[PBEsol] MoPt2-type VPt2 (space group Immm, No. 71): density of states within about 0.2 eV of the Fermi level = 0.714 states/eV per atom, mean Fermi velocity = 4.488 10⁵ m/s
[PBE] Ba2ScCAs (11-20) (space group P-6m2, No. 187), 6.3 Å thick layer: density of states within about 0.2 eV of the Fermi level = 0.709 states/eV per atom
[rev-vdW-DF2] HfSTe (space group P3m1, No. 156), isolated sheet, 4 ML (remark: doubtful: the differences between the cells may be largely numerical noise or rounding): density of states within about 0.2 eV of the Fermi level = 0.162 states/eV per atom
[vdW-DF] rock-salt TiN (space group Fm-3m), (001) surface, 4.2 Å film: density of states within about 0.2 eV of the Fermi level = 0.497 states/eV per atom
[LDA] PtAgCu2 (space group Pmm2), (110) surface, 6.6 Å film (remark: doubtful): density of states within about 0.2 eV of the Fermi level = 0.373 states/eV per atom
[PBEsol] hcp Cd (space group P63/mmc) (remark: doubtful): density of states within about 0.2 eV of the Fermi level = 0.213 states/eV per atom
[PBEsol] CuO (copper oxide) (space group P4_2/mmc, No. 131): density of states within about 0.2 eV of the Fermi level = 0.560 states/eV per atom, mean Fermi velocity = 2.962 10⁵ m/s
[PBEsol] SrRu2As2 (strontium ruthenium arsenide) (space group I4/mmm, No. 139), (100) surface, 6.2 Å thick layer: density of states within about 0.2 eV of the Fermi level = 0.593 states/eV per atom
[LDA] FeAl (space group Pm-3m): density of states within about 0.2 eV of the Fermi level = 1.101 states/eV per atom, mean Fermi velocity = 3.198 10⁵ m/s, spin polarisation near the Fermi level = -63.58 %, largest spin moment on one atom = 0.690 μB [experiment: ordered moment 0 μB (for Fe)]
[AM05] Sr2MnO4 (strontium manganese oxide) (space group I4/mmm, No. 139), (001) surface, 6.3 Å thick layer (remark: not the ground state; doubtful): density of states within about 0.2 eV of the Fermi level = 0.153 states/eV per atom, spin polarisation near the Fermi level = 99.07 %
[optB88-vdW] cubic TiH2 (111), 23.0 Å thick layer: density of states within about 0.2 eV of the Fermi level = 0.665 states/eV per atom
[PBEsol] Ti2CN (space group Pmmn): density of states within about 0.2 eV of the Fermi level = 0.284 states/eV per atom
[r2SCAN] Ag-Ni-Cu-Al compound AgNiCuAl (space group P4mm, No. 99), (110) surface, 6.2 Å thick layer (remark: doubtful): density of states within about 0.2 eV of the Fermi level = 0.468 states/eV per atom
[LDA] Ta-Mo compound TaMo4 (space group Fmmm, No. 69), (010) surface, 6.7 Å thick layer: density of states within about 0.2 eV of the Fermi level = 1.022 states/eV per atom
[LDA] Co2NiSi6 (cobalt nickel silicide) (space group Immm, No. 71), (100) surface, 7.5 Å thick layer: density of states within about 0.2 eV of the Fermi level = 0.530 states/eV per atom
[r2SCAN] CoNiSi4 (cobalt nickel silicide) (space group I4_1/amd, No. 141), (110) surface, 7.6 Å thick layer: density of states within about 0.2 eV of the Fermi level = 0.358 states/eV per atom
[PBEsol] D019 Ni3Sn (remark: doubtful): density of states within about 0.2 eV of the Fermi level = 0.587 states/eV per atom
[LDA] WMoN2 (tungsten molybdenum nitride) (space group Imm2, No. 44): density of states within about 0.2 eV of the Fermi level = 0.525 states/eV per atom, mean Fermi velocity = 5.838 10⁵ m/s
[PBEsol] MnP-type NiGe (100), 7.9 Å thick layer: density of states within about 0.2 eV of the Fermi level = 0.565 states/eV per atom
[PBEsol] Co-Cu compound Co3Cu (space group Pm-3m, No. 221): density of states within about 0.2 eV of the Fermi level = 1.134 states/eV per atom, mean Fermi velocity = 2.843 10⁵ m/s, spin polarisation near the Fermi level = -74.08 %, largest spin moment on one atom = 1.730 μB
[r2SCAN] C54-TiSi2 (001), 12.7 Å thick layer: density of states within about 0.2 eV of the Fermi level = 0.518 states/eV per atom
[PBE] ZrW2TiC4 (space group C2/m): density of states within about 0.2 eV of the Fermi level = 0.318 states/eV per atom
[PBE] Mg2Pb, (110) film, about 10 Å thick (remark: doubtful): density of states within about 0.2 eV of the Fermi level = 0.036 states/eV per atom
[optB88-vdW] ZrTiSi4 (zirconium titanium silicide) (space group P2_1/m, No. 11), (010) surface, 3.6 Å thick layer: density of states within about 0.2 eV of the Fermi level = 0.525 states/eV per atom